DFT results

tetragonal Mg-Ti-Sn compound MgTi₂Sn (P4/mmm), on the lattice of MgSc2Sn
functional: vdW-DF-C09
remark: doubtful
magnetization M: 0.0 μB/atom

monoclinic ordered AgBTeS₀.₅Se₀.₅ (C2)
functional: PBEsol
remark: doubtful: the cell and its end members may not have kept one structure
enthalpy of mixing ΔH_mix from the C2 end members Ag₂B₂S₃Se and Ag₂B₂Te₃Se: 2.798 meV atom⁻¹

orthorhombic Ni-Ag-Al compound NiAgAl (Cmcm)
functional: PBEsol
lowest Γ-point phonon frequency excluding acoustic modes (imaginary reported as negative): 82.07 cm⁻¹

TiGe2 (P6222)
functional: TM
remark: doubtful: the cell isn't fully relaxed
volume per atom: 15 Å³/atom
expt.: TiGe2 (Fddd): volume 15.97 Å³/atom (diffraction)

orthorhombic strontium lithium silver arsenide (Sr₄Li₃AgAs₄) (Imm2)
functional: PET-MAD-S 1.6 (machine-learned potential)
G_H: 35.42 GPa
VRH-averaged elastic modulus E: 84.32 GPa
maximum zone-centre phonon frequency ω_max of the modelled cell: 416.5 cm⁻¹
polycrystalline Poisson's ratio ν (Hill average): 0.190
isotropic aggregate V_P: 4.546 km/s
transverse elastic wave velocity in the polycrystal: 2.812 km/s

orthorhombic Sc₃VO₄Br₄ (Fmm2), at 1.5 GPa
functional: r2SCAN+D3(BJ)-ATM
volume per atom: 19 Å³/atom

Hf2VS3Se3 (P3m1)
functional: PBEsol+SOC
largest atomic spin magnetic moment: 1.279 μB
max. abs. orbital moment on a single atom: 0.023 μB

rhombohedral LuScAsTe (R3m)
functional: LAK
volume per atom: 25 Å³/atom

tetragonal chromium nickel platinum nitride (CrNi₂PtN) (P4/mmm)
functional: PET-OMat-S (machine-learned potential)
remark: doubtful: the cell and its end members may not have kept one structure
enthalpy of mixing ΔH_mix from the Pm3̄m end members Ni₃PtN and Cr₃PtN: -15.42 meV atom⁻¹

Cu2CrAlO4 (C2/m)
functional: AM05
remark: doubtful: it includes the strain energy of another functional's geometry
enthalpy of formation: -1.8 eV atom⁻¹

cubic ordered Zr₃Sn₀.₅Si₀.₅ (Pm3̄)
functional: SevenNet-l3i5 (machine-learned potential)
volume per atom: 21 Å³/atom

hexagonal Mg-Ti compound MgTi₅ (P6̄m2), at 10 GPa
functional: PBEsol
remark: without LO-TO splitting
top zone-centre optical mode: 318 cm⁻¹

NaBiSeTe (R3m)
functional: HSE06
calculated E_g: 1.7 eV

TaVNbRu (P4mm), on the lattice of TaVMoRu
functional: PBEsol
density of states within about 0.2 eV of the Fermi energy: 0.660 states/eV per atom
Fermi-surface average of v_F: 4.177 10⁵ m/s

orthorhombic Y-Ru-Ir compound YRuIr (Imma), -1.5% biaxial strain in the (001) plane
functional: PBEsol
density of states within about 0.2 eV of the Fermi energy: 0.944 states/eV per atom
E_strained − E_unstrained: 5.735 meV atom⁻¹
mean in-plane normal stress in the tension-positive convention: -3.542 GPa

tetragonal AgAlSiS₄ (I4̄)
functional: PBEsol
low-frequency dielectric constant: 8

B4P3Sb (Amm2), +1.5% uniaxial strain along [100]
functional: PET-OMat-S (machine-learned potential)
E_strained − E_unstrained: 2.416 meV atom⁻¹
uniaxial stress (+ tensile, − compressive): 3.800 GPa

monoclinic ordered PtS₀.₅Se₁.₅ (Cm), at 2 GPa
functional: rVV10
lowest Γ-point phonon frequency excluding acoustic modes (imaginary reported as negative): 88.68 cm⁻¹

trigonal InGa₅P₅Sb (P3m1), on the lattice of InGa5As5Sb
functional: r2SCAN
calculated E_g: 0.0 eV

tetragonal cadmium lead phosphide (CdPbP₂) (I4̄2d)
functional: LDA
lowest Γ-point phonon frequency excluding acoustic modes (imaginary reported as negative): 51.19 cm⁻¹

monoclinic CaGaAlSe₂S₂ (P2₁)
functional: LDA
volume per atom: 23 Å³/atom

In2GaAlP4 (P3m1)
functional: PET-OMat-S (machine-learned potential)
volume per atom: 24 Å³/atom

In2B2AsBi3 (C2)
functional: HSE06
volume per atom: 26 Å³/atom

SnSi3 (P-6m2)
functional: LDA
density of states within about 0.2 eV of the Fermi energy: 0.107 states/eV per atom